First-principles data

## tetragonal Pa$_{2}$MnBiO$_{8}$ (space group I$\bar{4}$, #82)
HSE06 results
calculated band gap: 1.92 eV

## rhombohedral Mo$_{12}$Hf$_{3}$PbK$_{10}$O$_{48}$ (space group R$\bar{3}$, #148)
HSE06 results
calculated band gap: 4.06 eV

## monoclinic Cd$_{2}$BiAg$_{3}$O$_{6}$ (space group C2/m, #12)
HSE06 results
calculated band gap: 0.75 eV

## trigonal FrK$_{2}$ScP$_{2}$O$_{8}$ (space group P$\bar{3}$m1, #164)
HSE06 results
calculated band gap: 6.16 eV

## monoclinic CdNa$_{2}$Ge$_{2}$Se$_{6}$ (space group Cc, #9)
HSE06 results
calculated band gap: 2.45 eV

## tetragonal BiLaSb$_{2}$ (space group P4/mmm, #123)
HSE06 results
calculated band gap: 0.00 eV

## triclinic DyNaP$_{2}$S$_{6}$ (space group P$\bar{1}$, #2)
HSE06 results
remark: 4f levels left out
calculated band gap: 3.57 eV

## Ba2PaAs3 (space group C2/m)
r²SCAN+rVV10 results
calculated band gap: 0.91 eV

## monoclinic InSb$_{2}$Se (space group Pm, #6)
HSE06 results
calculated band gap: 0.00 eV

## orthorhombic Y$_{2}$SrS$_{3}$ (space group Immm, #71)
HSE06 results
calculated band gap: 0.00 eV

## tetragonal CmTe$_{2}$ (space group P4/nmm, #129)
HSE06 results
calculated band gap: 0.00 eV

## NaBa3BiO6 (space group R-3c)
HSE06 results
calculated band gap: 3.52 eV

## tetragonal FeCo$_{16}$NiS$_{16}$ (space group P4/mmm, #123)
HSE06 results
calculated band gap: 0.00 eV

## Hf2TiFe2Pd2As4 (space group Pm)
HSE06 results
calculated band gap: 0.00 eV

## LaCmCl6 (space group P-6)
HSE06 results
calculated band gap: 5.63 eV

## rhombohedral Mn$_{4}$LaSe$_{8}$ (space group R$\bar{3}$m, #166)
HSE06 results
calculated band gap: 0.00 eV

## rhombohedral MnPbLi$_{2}$F$_{6}$ (space group R3, #146)
HSE06 results
calculated band gap: 5.29 eV

## NaMgUBr6 (space group P-31c, no. 163)
HSE06 results
calculated band gap: 3.03 eV

## monoclinic AgBaN (space group C2/m, #12)
r²SCAN+rVV10 results
calculated band gap: 0.00 eV

## tetragonal AgLaOSe (space group P4/nmm, #129)
HSE06 results
calculated band gap: 2.17 eV

## cubic NiFe$_{3}$Si (space group P2$_{1}$3, #198)
HSE06 results
calculated band gap: 0.00 eV

## rhombohedral AlGaAsP (space group R3m, #160)
HSE06 results
calculated band gap: 2.10 eV

## triclinic C$_{16}$H$_{12}$Br$_{2}$N$_{4}$O$_{2}$ (space group P$\bar{1}$, #2)
r²SCAN+rVV10 results
calculated band gap: 1.18 eV

## BiHg4S2Cl5 (space group P21)
HSE06 results
calculated band gap: 3.26 eV
experimental value: band gap = 2.52 eV (powder, diffuse reflectance)